Calculated properties

With r²SCAN+U, we obtain for Mn2As2O5 (C2, #5) a formation enthalpy of -1.63 eV/atom. Calculations on NaPaF6 (P42/m) with r²SCAN+rVV10 yield a calculated energy gap of 4.65 eV. Calculations on VCo2Pt2 (P4/m) with r2SCAN meta-GGA yield a max. atomic moment of 1.95 μB, a saturation magnetization of 0.57 T and an absolute DOS spin polarization at EF of 42 %. With r²SCAN+rVV10, we obtain for Fr2CdSnPo4 (Fddd, #70) a ρ_calc of 7.02 g/cc and a decomposition energy ΔEd (compound minus competing phases) of 0 meV per atom. With r2SCAN meta-GGA, we obtain for HgMnF4 (I4_1md, #109) a V/N of 14.7 Å³ per atom. With DFT (PBE), we obtain for Tb4Nb2O11 (P2, #3) (remark: 4f moments left out) a net magnetic moment μ of 0.00 Bohr magnetons per atom. With r2SCAN meta-GGA, we obtain for YAuSn (P6_3mc, #186) a formation enthalpy of -0.91 eV/atom. Calculations on Rb3K7Cd3O8 (Cm, #8) with DFT (PBEsol) yield a net magnetic moment μ of 0.00 Bohr magnetons per atom. Calculations on TlCoTi2O6 (P-31m, #162) with r2SCAN meta-GGA yield a ρ_calc of 5.17 g/cc, a decomposition energy ΔEd (compound minus competing phases) of 70 meV per atom and a cohesive energy of 5.71 eV/atom. Calculations on Li5IO6 (C2/m, #12) (species: O2, start: crystal) with DFT (PBE) yield an O2 release energy of 2.43 eV per molecule and a first-stage gravimetric O2 release capacity of 24.8 %. As measured, Li2SiS3 (equilibrium orthorhombic, Cmc21) has a density of 1.97 g/cm³ (calculated from lattice parameters). Calculations on Li2SiS3 (Cc, #9) with r2SCAN meta-GGA yield a ρ_calc of 1.96 g/cc, a decomposition energy ΔEd (compound minus competing phases) of -7 meV per atom and a cohesive energy of 3.99 eV/atom. Experiment gives AgTiF6 (P-1) a volume of 14.10 Å³/atom (diffraction). Calculations on AgTiF6 (C2, #5) with r2SCAN meta-GGA yield a V/N of 14.2 Å³ per atom.